| compound | space group | system | functional | remark | result | expt. |
|---|---|---|---|---|---|---|
| intermetallic Zr4W | No. 87 | - | r2SCAN+SOC | - | average volume per atom 21.6 Å³/atom | - |
| GdGaAl3 | I4mm | - | DFT (PBEsol) | - | lowest ω_opt(Γ) (< 0 if imaginary) 99.54 cm^-1 | - |
| Si5Ge | No. 156 | - | DFT-LDA | - | formation energy 0.01 eV/atom | - |
| intermetallic WAl | No. 129 | - | r2SCAN+D3(BJ)-ATM | - | electronic density of states near the Fermi level (within about 0.4 eV) 0.459 states/eV per atom; intraband plasma frequency ω_p (isotropic average) 4.581 eV; intraband plasma energy for polarisation parallel to the basal plane 5.184 eV; Drude plasma energy ħω_p along the c axis 3.035 eV; directionally averaged resistivity–mean free path product 13.90 10⁻¹⁶ Ω m²; basal-plane resistivity scaling figure of merit (ρ_0λ) 10.95 10⁻¹⁶ Ω m² | - |
| MgLaCuP2 | P3m1 | - | PBEsol+D3 | - | theoretical energy band gap 0.36 eV | - |
| Zn5S2Se2Te | Imm2 | - | DFT-LDA | - | electron band mass 0.11 m_0 | - |
| Ga4PAs2Sb | No. 25 | - | DFT (PBEsol) | - | average volume per atom 23.3 Å³/atom | - |
| intermetallic Nb5Ti | No. 12 | - | PET-OMAD-S (machine-learned potential) | - | bulk modulus B_0 137 GPa | - |
| ZnBaGeSi2 | No. 119 | - | DFT (PBEsol) | - | lowest ω_opt(Γ) (< 0 if imaginary) 105.5 cm^-1; 300 K lattice-scattering resistivity in the basal plane 23.08 μΩ·cm; c-axis ρ_e-ph at 300 K 240.2 μΩ·cm; EPC constant λ 0.666; electronic mean free path ℓ at 300 K 5.717 nm | - |
| SrRhAs | P63/mmc | - | GAM | without LO-TO splitting | highest-frequency Γ mode without LO–TO splitting 196 cm^-1 | - |
| cobalt nickel germanide Co2NiGe3 | No. 12 | - | DFT (r2SCAN) | doubtful: it relaxed to a cell whose proportions differ from the given one's by over 8% | Debye temperature Θ_D from the average sound velocity 348.4 K | - |
| Rb2I2BrCl3 | No. 160 | - | HISS | - | theoretical energy band gap 3.48 eV | - |
| Eu2O2Se | No. 164 | -2% strain applied along the [11-20] axis | hybrid DFT (HSE06) | - | total magnetic moment per atom 2.40 μ_B/atom | - |
| Al5P3Sb2 | No. 160 | - | HISS | - | average volume per atom 23.5 Å³/atom | - |
| Zn4BeSe2Te3 | No. 8 | P = 1 GPa | DD-r2SCANH | - | theoretical energy band gap 2.54 eV | - |
| TiMnRhSi | F-43m | - | optB88-vdW | - | theoretical energy band gap 0.39 eV | - |
| ZrPtSe2Te2 | P3m1 | - | HSE06+D3(BJ) | - | elastic stiffness c33 67.89 GPa; elastic stiffness c44 37.07 GPa; Poisson's ratio (Voigt–Reuss–Hill average) 0.213 | - |
| Al3B2P3N2 | R3m | - | DFT (PBEsol) | - | average volume per atom 13.1 Å³/atom | - |
| CoPt3Al4 | R3 | at 4.5 GPa | PET-OMat-S (machine-learned potential) | without LO-TO splitting | highest-frequency Γ mode without LO–TO splitting 376 cm^-1 | - |
| cesium potassium palladium chloride CsKPdCl4 | No. 47 | +3% equibiaxial strain in (001), other strain components zero | BEEF-vdW | - | total energy per atom referenced to zero strain 4.297 meV atom⁻¹; mean in-plane stress σ_∥ (positive = tensile) 0.736 GPa | - |
| Rb2PbZnF6 | Fm-3m | at 7.5 GPa | DFT (r2SCAN) | - | cell parameter a 8.583 Å; mass density 5.857 g cm⁻³; average nearest-neighbor distance 2.218 Å; shortest Rb–neighbor distance in the first coordination shell 3.040 Å; maximum first-shell Rb–neighbour separation r_max 3.040 Å; ΔV/V_0 -9.204 % | - |
| scandium indium nitride ScInN2 | No. 12 | - | DFT (PBEsol) | doubtful | harmonic mean of the directional hole effective masses 0.675 m_0 | - |
| Zn2Sn2SeTe3 | No. 160 | - | hybrid DFT (HSE06) | doubtful: it includes the strain energy of another functional's geometry | formation energy -0.31 eV/atom | - |
| Na4SeS | P4/mmm | 1 + 1 superlattice | GW (G₀W₀@LDA) | - | theoretical energy band gap 3.43 eV | - |
| barium lithium silver phosphide Ba2LiAgP2 | No. 12 | - | SCAN0 | - | theoretical energy band gap 2.06 eV | - |
| Hg2CuBS4 | No. 82 | - | DFT (PBEsol) | - | Hill shear modulus 29.66 GPa; VRH Young's modulus 79.65 GPa; elastic stiffness c11 115.4 GPa; elastic stiffness c12 73.70 GPa; elastic stiffness c13 71.12 GPa | - |
| strontium calcium oxide SrCaO2 | No. 141 | - | PBEsol+D3(BJ) | - | formation energy -3.16 eV/atom | - |
| orthorhombic Sb2Se3 | No. 62 | -3% equibiaxial strain in (010), other strain components zero | HSE06+D3 | - | theoretical energy band gap 1.28 eV | unstrained Sb2Se3 (orthorhombic, (Sb2Se3)n ribbons along c, Pnma): band gap = 1.29 eV (single crystal, 300 K, optical absorption) |
| Cs6OTe2 | No. 225 | - | DFT (PBEsol) | - | electron band mass 0.30 m_0 | - |
| SrRhNiGa2 | I-4m2 | - | hybrid DFT (HSE06) | without LO-TO splitting | highest-frequency Γ mode without LO–TO splitting 263 cm^-1 | - |
| potassium niobium telluride KNbTe2 | No. 194 | - | DFT-LDA | doubtful: it includes the strain energy of another functional's geometry | formation energy -0.69 eV/atom | - |
| barium nickel fluoride BaNiF6 | No. 166 | uniaxially strained by +2% along [1-100], zero transverse strain | DFT (PBEsol) | - | static dielectric constant 10.4 | - |